Calculated properties

r²SCAN run on divanadium pentoxide (V2O5) (#14) finished: atomic volume = 13 Å3/atom; vs experiment: V2O5 (Pmmn): volume 12.80 Å³/atom (292 K, diffraction)
DD-RSH-CAM with spin-orbit coupling run on strontium yttrate (SrY2O4) (#174) finished: calculated smallest vertical gap relative to the band gap Eg, both from DD-RSH-CAM = 0.01 eV
r²SCAN run on La3Ag3Al2 (#6) finished: atomic volume = 25 Å3/atom
r²SCAN run on TaB6 (#166) finished: density ρ = 7.08 g/cm^3, energy relative to competing phases = 76 meV per atom, cohesive energy Ec = 6.71 eV/atom, D(EF) = 0.08 per eV per atom
r²SCAN run on SrMnO4 (I41/a) finished: shear modulus G = 30 GPa, elastic modulus = 80 GPa
r2SCAN+rVV10 run on Sn3Te2S10 (#12) finished: atomic volume = 24 Å3/atom
r2SCAN+rVV10 run on PbSnS3 (Pnma), (001) surface finished: ionization energy = 5.7 eV
r²SCAN run on Cu3MoO6 (#2) finished: atomic volume = 11 Å3/atom
r²SCAN run on MgHfMn2 (#8) finished: formation enthalpy = 0.0 eV/atom
r²SCAN run on MgBe6C2N2 (R-3m), no spin finished: atomic volume = 7 Å3/atom
GGA-PBEsol run on W2MnB4 (#71) finished: formation enthalpy = -0.3 eV/atom
r2SCAN+rVV10 run on Mg3Te2Se (#9) finished: calculated bandgap = 2.9 eV
derived from r2SCAN and from the RPA on formation and cohesion (on r2SCAN's orbitals) run on LiZn2ScS4 (P3m1) finished: volumetric heat of formation (RPA, exothermic positive) = 12.14 kJ/cm³
r²SCAN run on Cs4NaPbNS3 (P1) finished: atomic volume = 37 Å3/atom
r²SCAN run on MgSc2S4 (Cm) finished: atomic volume = 19 Å3/atom; vs experiment: MgSc2S4 (Fd-3m): volume 21.43 Å³/atom (diffraction)
r²SCAN run on Li2Zn3P2H2 (P21) finished: calculated smallest direct band-gap energy Eg,dir = 1.56 eV